First-principles data

Calculations on MgZn5Se3Te3 (P3m1, trigonal) (+3.38% shear, axes [11-20] and [0001]) with CHGNet 0.3.0 (machine-learned potential) (remark: without LO-TO splitting) yield a highest phonon wavenumber at q = 0 (without LO–TO splitting) of 253 cm⁻¹.

Calculations on ThZnSe3 (Cmcm) with SevenNet-l3i5 (machine-learned potential) yield a B0 of 68 GPa.

Calculations on ScB3N4 (Imm2, orthorhombic) (at a pressure of 3 GPa) with GFN1-xTB (tight binding) (remark: doubtful: it relaxed to a cell whose proportions differ from the given one's by over 8%) yield an average volume per atom of 8.3 Å³ per atom.

With PBE, we obtain for RhNbO4 (I41md, tetragonal) a theoretical band-gap energy of 0.85 eV.

Calculations on Li (Fm-3m) with MACE-MPA-0 (machine-learned potential) yield a polycrystalline shear modulus in the Voigt-Reuss-Hill approximation of 3.91 GPa, a Hill-averaged Young's modulus of 10.65 GPa, a second-order elastic constant C11 of 13.29 GPa, a second-order elastic constant C12 of 12.69 GPa, a second-order elastic constant C44 of 11.62 GPa and a polycrystalline Poisson's ratio ν (Hill average) of 0.362. In the lab, Li (Im-3m) shows a Young's modulus of 10.7 GPa (298 K, Hill average of elastic constants measured by nanoindentation) and a Poisson's ratio of 0.381 (acoustic pulse-echo). In the lab, Li (β (bcc, A2), Im-3m) shows a shear modulus of 4.2 GPa.

With PBE+D3(BJ), we obtain for TaW3S6Te2 (P3m1) (remark: doubtful) a DOS near EF (about ±0.4 eV) of 0.238 states/eV per atom.

Calculations on Ga3B3N5As (Cm, monoclinic) with PBEsol yield a theoretical direct band gap of 0.564 eV.

Calculations on B2 ruthenium monosilicide with PBEsol yield a polycrystalline Poisson's ratio ν (Hill average) of 0.311, a longitudinal wave velocity of the polycrystalline aggregate of 7.100 km/s, a shear sound speed (polycrystalline) of 3.719 km/s and a Debye temperature ΘD from the average sound velocity of 536.4 K.

With PET-OMAD-S (machine-learned potential), we obtain for HfTa2Si3C6 (P3m1, trigonal) an enthalpy of formation of -0.01 eV/atom.

Calculations on MgZnSiO4 (C2/m, monoclinic) (-3% [010] uniaxial strain) with GLLB-SC yield a CBM effective mass of 0.43 m0.

With PBE, we obtain for aluminum antimonide (AlSb) (F-43m, cubic) a crystallographic density Dx of 4.102 g cm⁻³, a mean distance to the closest neighbouring atom of 2.694 angstrom, a unit cell dimension a of 6.222 angstrom and a mean distance between the aluminum site and the 4 closest atoms of 2.694 angstrom. Experimentally, it has a density of 4.28 g/cm³ and a = 6.12 Å (zincblende (B3)).

Calculations on 2H-aluminum nitride (-4.5% [11-20] uniaxial strain) with HSE06@PBE yield a theoretical direct band gap of 5.500 eV. In the lab, unstrained AlN (wurtzite, P63mc) shows a band gap of 5.9 eV (300 K).

Calculations on CdHgZnS3 (P3m1, trigonal) ((0001) in-plane biaxial strain of +1%) with PBE0@PBE yield a theoretical band-gap energy of 2.07 eV.

With PBEsol, we obtain for Li12Au4SO11 (Amm2, orthorhombic) a hole eff. mass (directional harmonic avg.) of 1.771 m0.

With PBE, we obtain for InAlAsSb (Pmm2) (+2.4% biaxial strain in the (001) plane, other dimensions held) a lowest zone-center optical phonon frequency (negative if imaginary) of 61.29 cm⁻¹.

With PET-MAD-S 1.6 (machine-learned potential), we obtain for Tl2As2HfS6 (P-3, trigonal) a polycrystalline shear modulus in the Voigt-Reuss-Hill approximation of 14.60 GPa, a Hill-averaged Young's modulus of 37.92 GPa, a second-order elastic constant C11 of 76.11 GPa, a second-order elastic constant C12 of 34.57 GPa, a second-order elastic constant C13 of 15.80 GPa and a second-order elastic constant C33 of 32.35 GPa.

With LDA, we obtain for ScMg2TaO6 (Fm-3m) (remark: doubtful) a hole eff. mass (directional harmonic avg.) of 1.514 m0.

Calculations on Nb2CN (P4/mmm) with r²SCAN yield a DOS near EF (about ±0.4 eV) of 0.395 states/eV per atom.

Calculations on Pb2GeSn (P3m1) with LDA (remark: doubtful: it includes the strain energy of another functional's geometry) yield an enthalpy of formation of 0.31 eV/atom.

With PBE, we obtain for SnGe3 (P-4m2) (-1% biaxial strain in the (110) plane) an average volume per atom of 27.2 Å³ per atom.

Calculations on MgTiO3 (R-3) (on the lattice of MgSnO3) with PBEsol yield a mean distance to the closest neighbouring atom of 1.949 angstrom and a mean distance between the titanium site and the 6 closest atoms of 2.034 angstrom.

With PBE+U, we obtain for Cd3Co3B4O12 (R3, rhombohedral) a net magnetic moment μ of 0.14 Bohr magnetons per atom.

Calculations on GeSb (Fm-3m) (+3% biaxial strain in the (001) plane) with PBE yield a density of states at the Fermi energy of 0.555 states/eV per atom, an avg. Fermi velocity vF of 13.37 10⁵ m/s, an energy difference ΔE with respect to the unstrained lattice of 19.12 meV atom⁻¹ and an average in-plane stress (tensile positive) of 3.831 GPa.

Calculations on AlAgCu2 (P2/m, monoclinic) with PBE yield a crystallographic density Dx of 7.629 g cm⁻³, a mean distance to the closest neighbouring atom of 2.674 angstrom, a unit cell dimension a of 4.499 angstrom, a cell parameter along the b axis of 2.891 angstrom, a unit cell dimension c of 4.546 angstrom and a β (conventional cell) of 105.3 °.